| formula | symmetry | case | method | calculated energy gap [eV] | measured |
|---|---|---|---|---|---|
| rhombohedral Cs2CdS2O6 | No. 166 | pressure: 6 GPa | GLLB-SC | 6.0 | - |
| Ta2O5 | Cmmm | - | HSE06@PBE | 4.0 | Ta2O5 (phase not stated): band gap = 4.0 eV (approximate) |
| rhombohedral ordered In0.75Ga0.25P | No. 160 | - | r2SCAN+D4 | 0.9 | In0.75Ga0.25P (P63mc): band gap = 1.6 eV (nanostructure, 10 K, photoluminescence assigned to band-to-band emission) |
| orthorhombic ordered InTe0.5S0.5 | No. 40 | pressure: 6 GPa | DFT (LDA) | 0.0 | - |
| monoclinic YInGa2N4 | No. 8 | - | HSE06@PBE | 1.5 | - |
| PtCu4 | Immm | +1.6% biaxial strain in the (001) plane | DFT-PBEsol | 0.0 | - |
| FePtNi6 | Cmcm | - | rVV10 | 0.0 | - |
| 2H-WSSe | - | - | DFT-HSE06 | 1.3 | WSSe (P3m1): optical gap = 1.84 eV (film, 1 layer, photoluminescence band centre) |
| monoclinic Al6P3AsSb2 | No. 6 | same cell size and shape as Ga6P3AsSb2 | r2SCAN+rVV10 | 0.9 | - |
| tetragonal Pt3Ni3Sn2 | No. 115 | -0.8% uniaxial strain parallel to [110] | DFT-PBEsol | 0.0 | - |
| SrLaFe2O6 | P4/mmm | spins alternating (001) planes | DFT-PBE | 0.0 | - |
| trigonal WRe2 | No. 164 | - | DFT-r2SCAN | 0.0 | - |
| rutile HfO2 | - | - | TPSS | 4.2 | HfO2 (amorphous): band gap = 5.7 eV (electron energy loss spectroscopy) |
| monoclinic ordered PbGe0.25Sn0.75 | No. 8 | - | r2SCAN+rVV10 | 0.0 | - |
| ZrSnS3Se | P3m1 | - | PW91 | 0.0 | - |
| BiTaO4 | P-4m2 | - | DFT-PBE | 1.2 | BiTaO4 (P-1): band gap = 2.77 eV (powder, UV-visible diffuse reflectance) |